Computed values

[LDA] CoNi7Ge4Si4 (#6), -1% (010) biaxial strain: average DOS within approximately ±0.4 eV of the Fermi level = 0.311 states/eV per atom
[GGA-PBE] Mo3ReS8 (#44), +1.8% shear, axes [001] and [010]: average DOS within approximately ±0.4 eV of the Fermi level = 0.238 states/eV per atom
[GGA-PBE] HfZrO4 (Cmmm): calculated minimum direct band gap = 3.656 eV
[r²SCAN] zinc blende GaSb (#216), ε_[001] = -0.8%, uniaxial: strain energy per atom = 0.337 meV/atom, tension-positive uniaxial stress = -0.481 GPa
[r²SCAN] Sc3Y2GaN6 (R3): atomic volume = 14 Å³/atom
[PET-MAD-S 1.6 (machine-learned potential)] AgNaF2 (R-3m): formation energy from the elements = -2.1 eV/atom
[GGA-PBEsol] SnC (#186), ε_[1-100] = -1.5%, uniaxial: hole eff. mass (directional harmonic avg.) = 0.218 m_0, strain energy per atom = 2.764 meV/atom, tension-positive uniaxial stress = -3.520 GPa
[PBE+D3(BJ)] ordered In0.25Al0.75N (#8), under uniaxial strain of +1% in the [001] direction, other dimensions fixed (remark: doubtful): hole eff. mass (directional harmonic avg.) = 0.784 m_0
[PET-OMat-S (machine-learned potential)] GeSi3 (P3m1) (remark: without LO-TO splitting): highest phonon wavenumber at q = 0 (without LO–TO splitting) = 483 cm⁻¹ [lab value: Si0.75Ge0.25 (diamond-type random alloy, Fd-3m): highest zone-centre phonon = 502 cm⁻¹ (film, 300 K, Raman scattering)]
[PET-OMat-S (machine-learned potential)] ordered In1.5Al0.5O3 (#146), -0.8% (0001) biaxial strain: strain energy per atom = 1.748 meV/atom, average in-plane stress (σxx + σyy)/2 (tensile > 0) = -2.915 GPa
[GGA-PBE] In3PSb2 (#119): length of lattice vector a = 4.535 Å, c = 19.20 Å, theoretical density = 5.203 g/cm3, mean NN distance = 2.748 Å
[GGA-PBEsol] CaMg2AsBi (P3m1): hole eff. mass (directional harmonic avg.) = 0.172 m_0
[LDA] CdSnS2 (#129): atomic volume = 22 Å³/atom
[PET-OMat-S (machine-learned potential)] GaAlAsSb (#160) (remark: without LO-TO splitting): highest phonon wavenumber at q = 0 (without LO–TO splitting) = 313 cm⁻¹
[SevenNet-l3i5 (machine-learned potential)] ordered Mg0.25Zn0.75O (#121), +3% (001) biaxial strain: atomic volume = 12 Å³/atom
[SevenNet-0 (machine-learned potential)] MnAg (#221) (remark: not the ground state): atomic volume = 17 Å³/atom